Simulation summary

When hexagonal CoMnSc$_{12}$Te$_{4}$ in P-62m, #189 (external pressure of 2 GPa) is calculated with AM05, the calculated energy band gap is 0.00 eV.
When pyrophanite (MnTiO3) in R-3 (+1.12% shear strain between [1-100] and [11-20]) is calculated with GGA-PBE, the calculated energy band gap is 1.33 eV.
Experiment gives BiNaS2 (alloy, Fm-3m) a band gap of 1.4 eV (nanostructure, optical absorption). We ran vdW-DF-cx on tetragonal BiNaS$_{2}$ in P4/mmm, #123 and found that its calculated energy band gap is 0.00 eV.
When orthorhombic GaNi$_{2}$La$_{2}$As in Imm2, #44 is calculated with optB88-vdW, the calculated energy band gap is 0.00 eV.
We ran GGA-PBEsol on rhombohedral CdGePAs in R3m, #160 and found that its calculated energy band gap is 0.00 eV.
Experimentally, NbN (Fm-3m) has a band gap of 0 eV (a metal, no gap). When cubic NbN in Fm-3m, #225 is calculated with MS2, the calculated energy band gap is 0.00 eV.
As measured, GaP (P63mc) has a band gap of 2.19 eV (nanostructure, film, 10 K, photoluminescence excitation). When wurtzite GaP in P63mc is calculated with GW (G0W0 from PBE), the calculated energy band gap is 2.05 eV.
We ran GGA-PBEsol on Cr2Te3 in R-3 (+1% biaxial strain in the (11-20) plane) and found that its calculated energy band gap is 0.00 eV.
When ZnCd2WN4 in Pc (+0.75% biaxial strain in the (001) plane) is calculated with GGA-PBEsol, the calculated energy band gap is 1.42 eV.
When monoclinic Sn$_{3}$TaSe$_{8}$ in P2/m, #10 (biaxial ε$_{∥}$ = +1%, (010) plane) is calculated with r²SCAN+rVV10, the calculated energy band gap is 0.00 eV.
When rhombohedral AlAgAu in R3m, #160 ([0001], [11-20] shear strain component = +2.4%) is calculated with WC, the calculated energy band gap is 0.00 eV.
We ran HSE06@PBE on tetragonal ZrHfBa$_{2}$O$_{6}$ in P4/mmm, #123 (external pressure of 1.5 GPa) and found that its calculated energy band gap is 5.21 eV.
We ran GGA-PBEsol on rhombohedral Al$_{3}$Ru in R-3m, #166 and found that its calculated energy band gap is 0.00 eV.
When monoclinic Al$_{3}$As$_{2}$Sb in Cm, #8 is calculated with DFT-LDA, the calculated energy band gap is 0.50 eV.
When trigonal ordered GaTe$_{0.75}$S$_{0.25}$ in P3m1, #156 (biaxial ε$_{∥}$ = -3%, (0001) plane) is calculated with LDA (VWN), the calculated energy band gap is 0.40 eV.
In experiments on SnS2 (hexagonal, P-3m1) at ambient pressure, the band gap is 2.22 eV (300 K). We ran HSE on 1T-SnS$_{2}$ (external pressure of 6 GPa) and found that its calculated energy band gap is 1.39 eV.
When Mg2HfZrO6 in P4/mmm is calculated with GGA-PBE, the calculated energy band gap is 0.71 eV.
We ran DFT-LDA on CsRbTeI6 in F-43m (+1.5% uniaxial strain along [001]) and found that its calculated energy band gap is 0.72 eV.
In the lab, unstrained NiCeSi2 (Cmcm) shows a band gap of 0 eV (a metal, no gap). We ran r²SCAN on orthorhombic NiCeSi$_{2}$ in Cmcm, #63 (biaxial ε$_{∥}$ = -3%, (001) plane) and found that its calculated energy band gap is 0.00 eV.
When cubic TaFeBa$_{2}$O$_{6}$ in Fm-3m, #225 is calculated with HSE, the calculated energy band gap is 2.72 eV.
We ran mBJ on BeZnO2 in Pmn21 (-1% biaxial strain in the (001) plane) and found that its calculated energy band gap is 4.06 eV.
We ran GFN1-xTB (tight binding) on SnSi7C5Ge3 in Pm (+1.5% biaxial strain in the (010) plane) and found that its calculated energy band gap is 0.00 eV.
When rhombohedral ordered Hf$_{0.6}$Zr$_{0.4}$C in R-3m, #166 (uniaxial [0001] strain of +1%) is calculated with GGA-PBEsol, the calculated energy band gap is 0.00 eV.
As measured, GaAs0.6Sb0.4 (alloy, F-43m) has a band gap of 0.95 eV (298 K, E0 transition; flash-evaporated films and bulk samples, optical measurement). We ran B3LYP+D3(BJ)-ATM on rhombohedral ordered GaAs$_{0.6}$Sb$_{0.4}$ in R3m, #160 and found that its calculated energy band gap is 0.00 eV.
We ran GW (G0W0 from PBE) on monoclinic Ga$_{2}$In$_{2}$P$_{3}$As in Pm, #6 and found that its calculated energy band gap is 1.26 eV.
When HfGeO4 in P-4m2 is calculated with HSE, the calculated energy band gap is 2.47 eV.
We ran GGA-PBE on AlSc4N5 in I4/m and found that its calculated energy band gap is 0.27 eV.
When tetragonal GeSi$_{5}$ in I-4m2, #119 is calculated with r²SCANh, the calculated energy band gap is 1.20 eV.
We ran GGA-PBE on Ba3Sr3Pb2S2 in P-4m2 and found that its calculated energy band gap is 0.00 eV.
When Cs2PbO3 in Cmc21 is calculated with vdW-DF-cx, the calculated energy band gap is 1.42 eV.
We ran HSE06@PBE on a sheet of InS and found that its calculated energy band gap is 2.68 eV.
We ran PBEsol+SOC on SrLiSn in P63/mmc and found that its calculated energy band gap is 0.00 eV.